Calculated properties

BaAgSn6 (P4/mmm); PBEsol; density of states within about 0.4 eV of the Fermi level 0.427 states/eV per atom
Co2CuAg4Al (P4mm); MACE-MPA-0 (machine-learned potential); elastic Debye temperature 292.7 K
(001)-oriented Ruddlesden-Popper Rb$_{3}$Cd$_{2}$Cl$_{7}$ surface, d$_{slab}$ = 13.1 Å; HSE06; calculated smallest direct gap 4.454 eV
KCeSe4 (P4/nbm); r2SCAN; largest spin moment on one atom 0.888 μB
Hf$_{3}$TiS$_{6}$Se$_{2}$ (Cm); r²SCAN+D3(BJ); volume 22 Å³/atom
Co-Cu-In compound CoCuIn$_{2}$ (P4/mmm), neutral V$_\text{Co}$, 32-atom simulation cell, with respect to the elemental phases; r2SCAN; formation energy -0.6 eV
silver mercury indium telluride Ag$_{3}$Hg$_{2}$In$_{3}$Te$_{8}$ (P$\bar{4}$), Cd$_\text{Hg}$ (site 1 of 2), sublattice concentration 1/4; M06-2X; calculated widest gap near the Fermi level 3.099 eV; calculated gap between filled and empty levels 3.099 eV
BaZrO$_{3}$ (BZO) (I4/mcm), Na$_\text{Zr}$, sublattice concentration 1/8; DD-PBE0; calculated widest gap near the Fermi level 3.782 eV; calculated gap between filled and empty levels 0.000 eV; net spin moment of the cell 3 μB; largest spin moment on one atom 0.458 μB; vs experiment: undoped BaZrO3 (Pm-3m): band gap 5.02 eV (powder, diffuse reflectance)
scandium chromium hydride Sc$_{2}$CrH$_{6}$ (Fm$\bar{3}$m), neutral V$_\text{H}$, 36-atom host supercell; r2SCAN (remark: doubtful: the result may have an error that comes from the set-up or the analysis); largest spin moment on one atom 0.085 μB
Cs3RbCu2As2 (Pm), Ba substituting for Rb, 1 in 4; HSE06; calculated gap between filled and empty levels 0.000 eV
palmierite-type barium orthovanadate; LC-ωPBE; calculated widest gap near the Fermi level 11.14 eV; calculated gap between filled and empty levels 11.14 eV; vs experiment: band gap 3.57 eV (powder, UV-vis diffuse reflectance)
W2TiSiC4 (P3m1), Ge substituting for C (next to 4 W), 1 in 16; vdW-DF-cx (remark: doubtful: the average over energy may be far from the value at the Fermi level itself, and can even change the other way); density of states within about 0.4 eV of the Fermi level 0.469 states/eV per atom